Calculated properties

We ran GW (G0W0@HSE06) on CsHgSbCl$_{6}$ (P312, trigonal) and found that its computed E$_{g}$ is 4.7 eV.
When KHSeO$_{3}$ (P-1, triclinic) is calculated with r²SCAN (remark: doubtful), the harmonic mean of the directional hole effective masses is 3.037 m₀.
When ReW$_{3}$S$_{4}$Se$_{4}$ (Imm2, orthorhombic) is calculated with PET-OMat-S (machine-learned potential) (remark: doubtful: it includes the strain energy of another functional's geometry), the E$_{form}$ is -0.6 eV atom⁻¹.
When Ag2PF8 (C2/m) is calculated with rev-vdW-DF2, the volume is 14 Å3/atom.
When Ti$_{2}$MnFePt$_{2}$Al$_{2}$ (P-4m2, tetragonal) is calculated with MACE-MPA-0 (machine-learned potential), the incompressibility is 168 GPa.
We ran PET-OMat-S (machine-learned potential) on ZrVN$_{2}$ (P3m1, trigonal) and found that its isotropic shear modulus μ (Hill approximation) is 117.9 GPa, its Young's modulus E in the Hill approximation is 302.3 GPa, its single-crystal elastic constant C11 is 359.2 GPa, its single-crystal elastic constant C12 is 145.4 GPa, its single-crystal elastic constant C13 is 173.8 GPa and its single-crystal elastic constant C33 is 380.5 GPa.
As measured, MoSe2 (1H monolayer, P63/mmc) has an electron mass of 0.8 m_e (monolayer, temperature dependence of Shubnikov-de Haas oscillation amplitude). We ran LDA on MoSe$_{2}$ (P-6m2, hexagonal) (0.5 GPa) and found that its electron band mass is 0.62 m₀.
We ran PET-OMat-S (machine-learned potential) on VCrP$_{8}$ (C2, monoclinic) and found that its E$_{form}$ is -0.3 eV atom⁻¹.